{"formula": "LuInS3", "sg": "Cmc21", "xc": "rev-vdW-DF2", "formation energy [eV per atom]": -1.38}
{"formula": "LiNbO3-type O3SnZn", "sg": "R3c", "experiment": "a = 5.262, c = 14.003 Å (powder)", "xc": "HSE06 hybrid DFT", "lattice constant a [Å]": 5.274, "lattice constant c [Å]": 14.04, "density [g/cm³]": 6.836, "mean distance to the nearest neighbour [Å]": 2.012, "shortest distance from O to its first shell of neighbours [Å]": 2.005, "longest distance from O to its first shell of neighbours [Å]": 2.333}
{"formula": "nickeline (AsNi)", "sg": "P6_3/mmc", "case": "+1.5% equibiaxial strain in (10-10)", "xc": "DFT-LDA", "remark": "without LO-TO splitting", "highest zone-center phonon frequency [cm⁻¹]": 295}
{"formula": "As2Te", "sg": "P-3m1", "case": "at 0.5 gigapascals", "xc": "r²SCAN+D3(BJ)", "change in volume [%]": -1.229}
{"formula": "MgPb4SeTe4", "sg": "I4/mmm", "xc": "SevenNet-l3i5 (machine-learned potential)", "volume [Å³ per atom]": 33.2}
{"formula": "Ge3Ru4V", "sg": "I4/mmm", "xc": "PET-OMat-S (machine-learned potential)", "lowest optical phonon at the zone centre (negative if imaginary) [cm⁻¹]": 105.8}
{"formula": "HfS2", "sg": "P-6m2", "experiment": "HfS2 (P-3m1): refractive index 2.49", "xc": "rev-vdW-DF2", "remark": "doubtful", "refractive index at 589 nm": 2.406, "extinction coefficient at 589 nm": 0.987}
{"formula": "Pt3S8W", "sg": "C2/m", "xc": "vdW-DF", "density of states within about 0.4 eV of the Fermi level [states/eV per atom]": 0.256}
{"formula": "CO2-I", "xc": "r²SCAN+D3(BJ)", "calculated band gap [eV]": 7.49}
{"formula": "MgCdHg2Se4", "sg": "P-1", "case": "+2.4% biaxial strain in the (010) plane, other dimensions held", "xc": "PET-MAD-S 1.6 (machine-learned potential)", "energy relative to the unstrained cell [meV/atom]": 4.650, "mean in-plane stress, positive in tension [GPa]": 1.058}
{"formula": "GeO6TaY", "sg": "P312", "case": "-1% equibiaxial strain in (0001)", "xc": "HSE06 hybrid DFT", "remark": "doubtful", "hole mass (harmonic mean over directions) [m_e]": 2.076}
{"formula": "C18H14O2S2", "sg": "P-1", "experiment": "volume 10.94 Å³/atom (293 K, diffraction)", "xc": "CHGNet 0.3.0+D3(BJ) (machine-learned potential)", "volume [Å³ per atom]": 10.0}
{"formula": "AsB4GaSb4", "sg": "Cm", "case": "(001)-plane biaxial strain: -3.6%, cell clamped out of plane", "xc": "GGA-PBEsol", "density of states within about 0.2 eV of the Fermi level [states/eV per atom]": 0.106, "energy relative to the unstrained cell [meV/atom]": 36.07, "mean in-plane stress, positive in tension [GPa]": -8.890}
{"formula": "KN3O6Zn", "sg": "R3", "case": "same cell size and shape as KCdN3O6", "xc": "CAM-B3LYP", "calculated band gap [eV]": 7.72}
{"formula": "KTaO3", "sg": "Pm-3m", "experiment": "band gap 3.6 eV (powder, diffuse reflectance absorption spectroscopy)", "xc": "SCAN+rVV10", "calculated band gap [eV]": 2.55}
{"formula": "HfIn5Rh", "sg": "P4/mmm", "xc": "HSE06 hybrid DFT", "lowest optical phonon at the zone centre (negative if imaginary) [cm⁻¹]": 72.13}
{"formula": "CuGeO3", "sg": "P2_1/c", "case": "+1.5% equibiaxial strain in (001)", "xc": "r2SCAN meta-GGA", "density of states within about 0.4 eV of the Fermi level [states/eV per atom]": 0.463, "energy relative to the unstrained cell [meV/atom]": 3.134, "mean in-plane stress, positive in tension [GPa]": 3.380}
{"formula": "Mn3Al2Si", "sg": "Cmmm", "xc": "GGA-PBEsol", "density of states within about 0.2 eV of the Fermi level [states/eV per atom]": 0.575, "spin polarisation near the Fermi level [%]": -41.01, "largest spin moment on one atom [μB]": 2.064, "magnetocrystalline anisotropy (positive for an easy axis) [meV/atom]": -0.098, "magnetocrystalline anisotropy per volume (positive for an easy axis) [MJ/m³]": -1.294, "orbital moment of the most magnetic element [μB]": 0.021}
{"formula": "CoFeSi", "sg": "Pnma", "xc": "GGA-PBEsol", "remark": "doubtful: the run may have ended in a false, metastable or unconverged electronic or spin state", "density of states within about 0.4 eV of the Fermi level [states/eV per atom]": 1.130, "spin polarisation near the Fermi level [%]": -28.68, "largest spin moment on one atom [μB]": 1.464}
{"formula": "NbSnTi2", "sg": "P4_2/mmc", "xc": "TM", "density of states within about 0.4 eV of the Fermi level [states/eV per atom]": 1.374, "spin polarisation near the Fermi level [%]": 0.14, "largest spin moment on one atom [μB]": 0.237}
{"formula": "1T-PdSe2", "sg": "P-3m1", "case": "uniaxially strained by -1.2% along [0001]", "xc": "revTPSS", "density of states within about 0.2 eV of the Fermi level [states/eV per atom]": 0.396, "mean Fermi velocity [10⁵ m/s]": 5.530, "energy relative to the unstrained cell [meV/atom]": 0.422, "uniaxial stress, positive in tension [GPa]": -0.493}
{"formula": "Ge2HgS4Sn", "sg": "Cmmm", "xc": "PET-MAD-S 1.6 (machine-learned potential)", "shear modulus (Hill average) [GPa]": 24.70, "Young's modulus (Hill average) [GPa]": 65.40, "Poisson's ratio (Hill average)": 0.324, "longitudinal speed of sound in a polycrystal [km/s]": 4.056, "transverse speed of sound in a polycrystal [km/s]": 2.071, "elastic Debye temperature [K]": 248.9}
{"formula": "O6PbSrTe", "sg": "P312", "xc": "GGA-PBEsol", "bulk modulus [GPa]": 86}
{"formula": "thortveitite-type As2Mg2O7", "sg": "C2/m", "case": "uniaxially strained by +1% along [010]", "experiment": "unstrained As2Mg2O7 (C2/m): volume 11.77 Å³/atom (diffraction)", "xc": "r2SCAN meta-GGA", "volume [Å³ per atom]": 11.8}